Computed values

formula & space group & case & method & remark & result & experiment \\
\hline
rhombohedral Mg2In3GaO8 & R-3m, no. 166 & - & GGA-PBEsol & - & εs 10.2 & - \\
rhombohedral Ag2GeTeO6 & R3, no. 146 & - & GGA-PBEsol & without LO-TO splitting & highest optical phonon frequency at Γ 641 cm⁻¹ & - \\
trigonal magnesium phosphide & P-3m1, no. 164 & - & BEEF-vdW & - & me* 0.35 m_e & - \\
rhombohedral PdSnF6 & R-3, no. 148 & -0.75% biaxial strain parallel to (0001) & GGA-PBEsol & without LO-TO splitting & highest optical phonon frequency at Γ 509 cm⁻¹ & - \\
rhombohedral La2GaFeO6 & R-3, no. 148 & - & GGA-PBEsol & not the ground state & volume 11.8 Å³/atom & - \\
ilmenite-type magnesium metagermanate & - & -0.5% uniaxial deformation along [0001] & ωB97X & - & calculated bandgap energy 11.12 eV & unstrained MgGeO3 (Pbca): optical gap = 5.68 eV (polycrystal, 295 K, diffuse reflectance) \\
monoclinic Ca2FeCo3Si2P2 & C2, no. 5 & +1.2% biaxial strain parallel to (001) & GGA-PBEsol & without LO-TO splitting & highest optical phonon frequency at Γ 406 cm⁻¹ & - \\
monoclinic SrSi4O9 & C2, no. 5 & - & r²SCAN & - & ⟨d⟩ from the Sr site to its 7 NNs 2.586 Å & - \\
YZrAl4 & F-43m & - & HSE & - & formation energy -0.58 eV per atom & - \\
orthorhombic ScMoB2 & Amm2, no. 38 & - & SevenNet-l3i5 (machine-learned potential) & without LO-TO splitting & highest optical phonon frequency at Γ 705 cm⁻¹ & - \\
cubic Ag3PSe4 & P-43m, no. 215 & - & PET-OMAD-S (machine-learned potential) & - & B0 56 GPa & - \\
tetragonal Ti5SiMo2Ru4 & I4/mmm, no. 139 & - & SevenNet-0 (machine-learned potential) & - & formation energy -0.65 eV per atom & - \\
rhombohedral Hf2WSn3 & R-3m, no. 166 & - & PET-OMAD-S (machine-learned potential) & - & elastic stiffness c44 62.84 GPa; Poisson's ratio νH in the Hill approximation 0.348; longitudinal wave velocity of the polycrystalline aggregate 3.952 km s⁻¹; polycrystalline shear wave velocity 1.910 km s⁻¹; θD from elastic constants 232.9 K & - \\
trigonal RuSF & P3m1, no. 156 & - & r²SCAN+rVV10 & without LO-TO splitting & highest optical phonon frequency at Γ 413 cm⁻¹ & - \\
orthorhombic Mn2B2Si & Cmmm, no. 65 & -0.8% biaxial strain parallel to (001) & r²SCAN+rVV10 & - & density of states within about 0.2 eV of the Fermi energy 0.345 states/eV per atom; strain energy Es 2.361 meV atom⁻¹; average in-plane normal stress (+ tensile, − compressive) -5.726 GPa & - \\
cubic Mg4TeSe3 & P-43m, no. 215 & - & r²SCAN & - & density ρ 3.431 g/cm³; mean NN distance 2.611 Å; lattice parameter a 6.068 Å; average distance from Te to its 4 nearest neighbors 2.739 Å; average distance from Se to its 4 nearest neighbors 2.593 Å & - \\
trigonal La3In2Ga & P-3m1, no. 164 & -0.75% uniaxial deformation along [11-20] & r²SCAN & - & density of states within about 0.2 eV of the Fermi energy 0.493 states/eV per atom; strain energy Es 0.322 meV atom⁻¹; axial stress under uniaxial loading (tensile positive) -0.445 GPa & - \\
Sc3GaO6 & R-3 & - & GGA-PBEsol & - & volume 11.3 Å³/atom & - \\
CuPS3 & P42/mnm & at 4 GPa & r²SCAN & - & lowest ω_opt(Γ) (< 0 if imaginary) 46.80 cm⁻¹; mean high-frequency relative permittivity 7.204; directionally averaged long-wavelength refractive index 2.684 & - \\
cubic Mn4Rh4BiSb3 & P-43m, no. 215 & - & r²SCAN+rVV10 & - & density of states within about 0.4 eV of the Fermi energy 0.595 states/eV per atom; spin polarisation of the electronic states near the Fermi level 3.28 %; highest spin magnetic moment among all atomic sites 4.072 μB; alloy formation enthalpy from the F-43m parent compounds MnRhSb and MnRhBi 0.873 meV atom⁻¹ & - \\
orthorhombic WTaAl2 & Cmmm, no. 65 & - & r²SCAN & - & volume 15.9 Å³/atom & - \\
rhombohedral ScInSe2 & R3m, no. 160 & - & HSE & - & volume 25.7 Å³/atom & - \\
Mg2Zr2Al & I4/mmm & - & revTPSS & - & formation energy -0.20 eV per atom & - \\
rhombohedral RbScC2S6 & R-3, no. 148 & - & r²SCAN & - & formation energy -0.59 eV per atom & - \\
monoclinic Mg2Zn3SSe4 & Cm, no. 8 & - & HSE & - & calculated bandgap energy 2.87 eV & - \\
orthorhombic TiCuAl4 & Amm2, no. 38 & - & HSE & - & density of states within about 0.2 eV of the Fermi energy 0.225 states/eV per atom & - \\
orthorhombic ZnHgS2 & Pmn2_1, no. 31 & - & GGA-PBEsol & - & directional harmonic mean hole mass ⟨1/mh*⟩⁻¹ 0.175 m_e; shear modulus (VRH average) 15.82 GPa; VRH-averaged elastic modulus E 43.26 GPa; maximum phonon frequency at Γ (simulation cell) 324.8 cm⁻¹; alloy formation enthalpy from the P42/mnm parent compounds ZnS and HgS 32.88 meV atom⁻¹; Poisson's ratio νH in the Hill approximation 0.368 & - \\
tetragonal LiLa2AuO2Se2 & P-4m2, no. 115 & +1.6% biaxial strain parallel to (001) & HSE & - & calculated bandgap energy 2.12 eV & - \\
TaSb2 & I4/mmm & on the lattice of HfSb2 & r²SCAN & - & c-axis resistivity–mean free path product 10.35 10⁻¹⁶ Ω m² & - \\
Ta6CN2 & P-31m & - & GGA-PBEsol & - & B0 297 GPa & - \\
rhombohedral CdZnSeTe & R3m, no. 160 & - & GGA-PBEsol & - & elastic stiffness c33 88.86 GPa; elastic stiffness c44 16.72 GPa; Poisson's ratio νH in the Hill approximation 0.331; longitudinal wave velocity of the polycrystalline aggregate 3.692 km s⁻¹; polycrystalline shear wave velocity 1.855 km s⁻¹; θD from elastic constants 203.9 K & - \\
rhombohedral CdAl4Sb4S & R3m, no. 160 & - & WC & - & formation energy -0.28 eV per atom & - \\